Calculated properties

rev-vdW-DF2 predicts that CO2 [Fm-3m] has a DOS near EF (about ±0.2 eV) of 0.713 states/eV per atom, a ⟨vF⟩ of 3.875 10⁵ m/s and a relative energy vs. the Pa-3 polymorph of 3443 meV/atom.

DFT (r2SCAN) predicts that FePd (iron palladium) [Pmma] has a DOS near EF (about ±0.2 eV) of 0.892 states/eV per atom, a ⟨vF⟩ of 3.312 10⁵ m/s, an electron spin polarization in an energy window around EF of -71.57 % and a highest spin moment of any atom of 3.146 Bohr magnetons. In experiments on FePd (P4/mmm), the ordered moment is 3.01 μB (powder, for Fe, neutron diffraction at room temperature).

DFT (PBEsol) predicts that Pd5In [Cmmm] (+2.4% shear strain between [010] and [100]) has a DOS near EF (about ±0.2 eV) of 0.911 states/eV per atom, an E_strained − E_unstrained of 2.395 meV/atom and a shear stress τ of 2.089 GPa.

DFT (LDA) predicts that Ta2Cu3 [I4/mmm] has a DOS near EF (about ±0.2 eV) of 0.812 states/eV per atom.

DFT (PBEsol) gives InGa3As3Bi [R3m] a DOS near EF (about ±0.2 eV) of 0.180 states/eV per atom.

rMS-RPBEl gives Ca2CdAuZn4 [Pm] a DOS near EF (about ±0.2 eV) of 0.494 states/eV per atom.

rSCAN gives PdCu [R-3m] (under 6 GPa pressure) a DOS near EF (about ±0.2 eV) of 0.431 states/eV per atom and a ⟨vF⟩ of 6.749 10⁵ m/s.

DFT (LDA) predicts that CmPt2 [Fd-3m] (under 12 GPa pressure) has a DOS near EF (about ±0.2 eV) of 0.523 states/eV per atom, an electron spin polarization in an energy window around EF of -21.54 % and a highest spin moment of any atom of 6.567 Bohr magnetons.

DFT (LDA) gives a sheet of CuCl2 (copper dichloride) (+2.4% in-plane uniaxial strain perpendicular to the shortest lattice vector) a DOS near EF (about ±0.2 eV) of 1.020 states/eV per atom and a highest spin moment of any atom of 0.000 Bohr magnetons.

OFR2 gives Pb3Ge2Sn [I-4m2] a DOS near EF (about ±0.2 eV) of 0.233 states/eV per atom.

DFT (r2SCAN) gives CoCu4In [F-43m] (+1.6% (001) biaxial strain) (remark: doubtful: the average over energy may be far from the value at the Fermi level itself, and can even change the other way) a DOS near EF (about ±0.2 eV) of 0.822 states/eV per atom.

WC+SOC gives CuAuSn [R-3m] a DOS near EF (about ±0.2 eV) of 0.350 states/eV per atom.

DFT (r2SCAN) predicts that VNiSi3 [P2/m] has a DOS near EF (about ±0.2 eV) of 0.383 states/eV per atom, an electron spin polarization in an energy window around EF of 36.58 % and a highest spin moment of any atom of 2.033 Bohr magnetons.

r2SCAN+rVV10 gives Ti4C2AsSe [P-6m2] a DOS near EF (about ±0.2 eV) of 0.406 states/eV per atom.

DFT (PBEsol) predicts that Zr3NbTi2Ge4 [Amm2] (+0.8% (100) biaxial strain) has a DOS near EF (about ±0.2 eV) of 0.824 states/eV per atom, an E_strained − E_unstrained of 1.579 meV/atom and a mean in-plane stress σ∥ (positive = tensile) of 1.856 GPa.

DFT (LDA) predicts that NbRu3 [I4/mmm] (-3.6% [001] uniaxial strain, lateral dimensions fixed) has a DOS near EF (about ±0.2 eV) of 1.054 states/eV per atom, a ⟨vF⟩ of 4.475 10⁵ m/s, an E_strained − E_unstrained of 27.01 meV/atom and a uniaxial stress (tension positive) of -17.48 GPa.

DFT (PBEsol) predicts that YNi4SnAl2 [R-3m] (in the YNi4GaAl2 lattice) has a DOS near EF (about ±0.2 eV) of 0.577 states/eV per atom, a Voigt–Reuss–Hill shear modulus of 53.46 GPa, a Hill-averaged Young's modulus of 143.3 GPa, a C11 of 269.7 GPa, a C12 of 134.1 GPa and a C13 of 119.2 GPa.

rVV10 gives Ge2Sn3C3 [Pm] (+0.75% strain applied along the [100] axis) a DOS near EF (about ±0.2 eV) of 0.065 states/eV per atom.

N12 gives half-Heusler ErNiSb [F-43m] a DOS near EF (about ±0.2 eV) of 2.751 states/eV per atom, a ⟨vF⟩ of 0.631 10⁵ m/s, an electron spin polarization in an energy window around EF of -89.78 % and a highest spin moment of any atom of 2.510 Bohr magnetons.

BLYP gives Pd2AsTe [P-6m2] a DOS near EF (about ±0.2 eV) of 0.555 states/eV per atom and a ⟨vF⟩ of 5.569 10⁵ m/s.

WC predicts that Cu [Fm-3m] (-1.5% uniaxial strain along [001]) has a DOS near EF (about ±0.2 eV) of 0.291 states/eV per atom and a ⟨vF⟩ of 11.18 10⁵ m/s.

AM05+SOC gives Co3CuIn4 [P3m1] a DOS near EF (about ±0.2 eV) of 1.162 states/eV per atom, a highest spin moment of any atom of 1.730 Bohr magnetons and a maximum absolute local orbital moment of 0.130 Bohr magnetons.

N12-SX predicts that Mg4TaAg5 [P4/mmm] has a DOS near EF (about ±0.2 eV) of 0.299 states/eV per atom.

optB86b-vdW predicts that V3Cr5 [P4/mmm] has a DOS near EF (about ±0.2 eV) of 0.622 states/eV per atom.